HSE06@PBE gives GaIn2P3 (P3m1, trigonal) a computed smallest direct gap of 1.321 eV. DFT (PBE) predicts that the (110) surface of ordered PbTe0.25S0.25Se0.5 (P4mm, tetragonal) (thickness t = 6.1 Å) has a computed smallest direct gap of 1.054 eV. PBE+D3(BJ) predicts that ordered Cd0.5Zn0.5ClBr (Cm, monoclinic) has a computed smallest direct gap of 3.287 eV. Experiment gives bulk Sn3N4 (γ, spinel, Fd-3m) a band gap of 1.6 eV (direct, approximate). hybrid DFT (HSE06) gives the (0001) surface of β-Sn3N4 (P63/m, hexagonal) (thickness t = 6.9 Å) a computed smallest direct gap of 0.960 eV. DFT (r2SCAN) gives the (11-20) surface of ordered Ga0.2Al0.8P (R3m, rhombohedral) (thickness t = 3.9 Å) a computed smallest direct gap of 2.590 eV. Experimentally, bulk SiC (3C, F-43m) has a smallest direct gap of 5.8 eV (X5v-X1c critical point transition, assigned with band calculation, reflectivity). HSE06@PBE gives the (10-10) surface of 4H-SiC (P63mc, hexagonal) (8.0 Å layer with hydrogen surface passivation) a computed smallest direct gap of 3.763 eV. DFT (r2SCAN) predicts that the (11-20) surface of Ga5PAs2Sb2 (R3m) (8.2 Å film) has a computed smallest direct gap of 1.484 eV. DFT (PBE) gives the (100) surface of matlockite-type BaFI (P4/nmm) (9.2 Å film) a computed smallest direct gap of 4.162 eV. Measurements on bulk PbSe0.5Te0.5 (alloy, Fm-3m) find a band gap of 0.3 eV (300 K, optical gap). DFT (LDA) predicts that the (11-20) surface of Pb2SeTe (R-3m) (4.4 Å film) has a computed smallest direct gap of 1.236 eV. LAK gives ordered Sc0.8Al0.2N (Immm, orthorhombic) a computed smallest direct gap of 1.395 eV. GLLB-SC predicts that a two-dimensional crystal of ordered Sn0.5Ge0.5Se (P21/m, monoclinic) (layer count 1) has a computed smallest direct gap of 1.734 eV. Experiment gives bulk SiO2 (P42/mnm) an optical gap of 8.75 eV (single crystal, 290 K, optical absorption threshold). DFT (LDA) gives the (10-10) surface of alpha-quartz SiO2 (P3121, trigonal) (thickness t = 5.7 Å) a computed smallest direct gap of 3.678 eV. DFT (LDA) predicts that the (110) surface of CsBrF (I4/mmm, tetragonal) (thickness t = 6.1 Å) has a computed smallest direct gap of 2.594 eV. In experiments on CdTe (P63mc), the band gap is 1.47 eV (film, UV-Vis absorption). HSE06@PBE gives the (10-10) surface of wurtzite CdTe (P63mc, hexagonal) (thickness t = 12.1 Å) a computed smallest direct gap of 1.815 eV. Measurements on ZrO2 (tetragonal, P42/nmc) find a smallest direct gap of 5.87 eV (film, nanostructure, 5 nm layers in Al2O3 nanolaminate, Al2O3 absorption subtracted, optical transmission and reflection). PBE0@PBE predicts that the (100) surface of t-ZrO2 (thickness t = 9.1 Å) has a computed smallest direct gap of 5.662 eV. Experiment gives SrTiO3 (I4/mcm) a band gap of 3.26 eV (perovskite, single crystal, 3 K, optical absorption). DFT (PBEsol) predicts that tetragonal SrTiO3 (I4/mcm) has a computed smallest direct gap of 1.980 eV. Experiment gives bulk CuInSe2 (chalcopyrite, I-42d) a band gap of 1.0 eV (direct). PBE+D3 gives the (110) surface of chalcopyrite CuInSe2 (I-42d) (8.3 Å film) a computed smallest direct gap of 0.612 eV. As measured, bulk GaN (zincblende, F-43m) has a band gap of 3.3 eV (0 K, direct). PBE0@PBE gives the (110) surface of zinc-blende GaN (F-43m) (4.8 Å film) a computed smallest direct gap of 3.518 eV. DFT (LDA) predicts that the (010) surface of Pb2SnS3 (Immm, orthorhombic) (thickness t = 8.8 Å) has a computed smallest direct gap of 0.492 eV. HSE06@PBE gives the (11-20) surface of MgZn3S2Se2 (P3m1) (3.9 Å film) a computed smallest direct gap of 4.058 eV. PBE0@PBE gives the (11-20) surface of ordered CdSe0.5Te0.5 (P3m1, trigonal) (thickness t = 4.5 Å) a computed smallest direct gap of 3.594 eV. r2SCAN+D3(BJ) gives a two-dimensional crystal of ordered In0.5Ga0.5Se0.5Te0.5 (R3m, rhombohedral) (layer count 1) a computed smallest direct gap of 2.189 eV. HSE06@PBE predicts that a two-dimensional crystal of Ga5InSe4S2 (Cm, monoclinic) (layer count 1) has a computed smallest direct gap of 2.958 eV. PBE+D4 predicts that the (100) surface of InLuO3 (C2/m, monoclinic) (thickness t = 17.5 Å) has a computed smallest direct gap of 1.975 eV. DFT (LDA) gives a two-dimensional crystal of CdPbBr4 (P2/m, monoclinic) (layer count 1) a computed smallest direct gap of 3.195 eV. LAK gives the (11-20) surface of Al2AsBi (P3m1, trigonal) (thickness t = 8.6 Å) a computed smallest direct gap of 1.471 eV. PBE0@PBE gives a sheet of Sn2BiSb3Te8 (Pm) (2 layers) a computed smallest direct gap of 1.053 eV. hybrid DFT (HSE06) gives a two-dimensional crystal of BiSbSeTe2 (P2/m, monoclinic) (layer count 1) a computed smallest direct gap of 1.411 eV. PBE+D3(BJ) predicts that IrTaS4 (Pmn21, orthorhombic) has a computed smallest direct gap of 0.308 eV. Experimentally, bulk Sb2Se3 (orthorhombic, Pnma) has a smallest direct gap of 1.17 eV (298 K). HSEsol gives a two-dimensional crystal of Sb2Se3 (Pnma, orthorhombic) (2-layer stack) a computed smallest direct gap of 1.329 eV. HSE06@PBE gives cubic SrF2 (Fm-3m) a computed smallest direct gap of 9.206 eV. DFT (PBEsol) gives the (11-20) surface of Zn2BeS3 (P3m1, trigonal) (thickness t = 5.5 Å) a computed smallest direct gap of 2.551 eV.